{"compound": "Mn3Co4Al intermetallic", "space_group": "I4/mmm", "system": "Ga(Al) defect, sublattice concentration 1/4", "method": "PBEsol", "a [Å]": 3.966, "c [Å]": 11.30, "average bond length at the dopant site (8 nearest neighbors) [Å]": 2.464, "ΔV/V (per-atom volumes) [%]": 0.046}
{"compound": "CoAg3Al3 intermetallic", "space_group": "R3m", "method": "r2SCAN", "a [Å]": 2.857, "c [Å]": 46.35, "theoretical density [g/cm3]": 7.047, "average nearest-neighbour interatomic distance [Å]": 2.687, "smallest interatomic separation [Å]": 2.482}
{"compound": "Ni3InSnS2", "space_group": "R-3m", "system": "Zn substituting for In, 1 in 4", "method": "r2SCAN", "a [Å]": 5.373, "c [Å]": 13.27, "average bond length at the dopant site (6 nearest neighbors) [Å]": 2.661, "ΔV/V (per-atom volumes) [%]": -1.427}
{"compound": "As3PPu4", "space_group": "Pm-3m", "system": "Sb(P) defect, sublattice concentration 1/4", "method": "PBEsol", "a [Å]": 5.753, "average bond length at the dopant site (6 nearest neighbors) [Å]": 3.009, "ΔV/V (per-atom volumes) [%]": 1.829}
{"compound": "Ta2Zn3Al3", "space_group": "Pmmm", "system": "Ga substituting for Zn (next to 4 Al, 4 Ta and 4 Zn), 1 in 12", "method": "r2SCAN", "a [Å]": 3.932, "b-axis length [Å]": 3.961, "c [Å]": 7.758, "average bond length at the dopant site (12 nearest neighbors) [Å]": 2.790, "ΔV/V (per-atom volumes) [%]": 0.213}
{"compound": "AlB2-type YB2", "space_group": "P6/mmm", "method": "r2SCAN", "a [Å]": 3.299, "c [Å]": 3.866, "experiment": "a = 3.3 Å (AlB2 type)"}
{"compound": "AgCNO", "space_group": "P21/m", "method": "r2SCAN+D3(BJ)", "a [Å]": 3.295, "b-axis length [Å]": 6.150, "c [Å]": 5.610, "experiment": "a = 5.474, b = 6.378, c = 3.417 Å (neutron powder diffraction, on the paper's own axes)"}
{"compound": "RbGaBr6", "space_group": "P1", "method": "PBEsol", "a [Å]": 6.374, "b-axis length [Å]": 6.749, "c [Å]": 7.365}
{"compound": "Al3As6Ga5Sb2", "space_group": "Pm", "method": "r2SCAN", "a [Å]": 8.202, "b-axis length [Å]": 4.099, "c [Å]": 12.24}
{"compound": "scandium zirconium iron germanide ScZrFeGe2", "space_group": "C2/m", "method": "r2SCAN", "a [Å]": 10.02, "b-axis length [Å]": 3.971, "c [Å]": 9.649, "theoretical density [g/cm3]": 6.660, "average nearest-neighbour interatomic distance [Å]": 2.492, "lattice angle β of the conventional cell [degrees]": 118.8}
{"compound": "β-HgS", "space_group": "F-43m", "system": "Ge substituting for Hg, 1 in 16", "method": "r2SCAN", "a [Å]": 5.935, "average bond length at the dopant site (4 nearest neighbors) [Å]": 2.567, "ΔV/V (per-atom volumes) [%]": 0.329}
{"compound": "Zr2Pt2GaAl", "space_group": "P-6m2", "system": "Hg substituting for Ga, 1 in 6", "method": "r2SCAN", "a [Å]": 4.484, "c [Å]": 5.999, "average bond length at the dopant site (3 nearest neighbors) [Å]": 2.711, "ΔV/V (per-atom volumes) [%]": 0.823}
{"compound": "NaLiTa2S4", "space_group": "P-3m1", "method": "r2SCAN", "a [Å]": 3.370, "c [Å]": 13.55, "theoretical density [g/cm3]": 6.481, "average nearest-neighbour interatomic distance [Å]": 2.539, "smallest interatomic separation [Å]": 2.494}
{"compound": "C3Si4Sn3", "space_group": "P1", "system": "Ge(C) defect (site 3 of 3), sublattice concentration 1/9", "method": "r2SCAN", "a [Å]": 3.447, "b-axis length [Å]": 5.118, "c [Å]": 10.30, "average bond length at the dopant site (2 nearest neighbors) [Å]": 2.355, "ΔV/V (per-atom volumes) [%]": 5.553}
{"compound": "barium magnesium aluminum arsenide Ba2MgAl2As4", "space_group": "C2/m", "method": "r2SCAN", "a [Å]": 15.90, "b-axis length [Å]": 4.059, "c [Å]": 7.590}
{"compound": "In3Ga5N8", "space_group": "Cm", "method": "r2SCAN", "a [Å]": 10.77, "b-axis length [Å]": 6.619, "c [Å]": 5.763}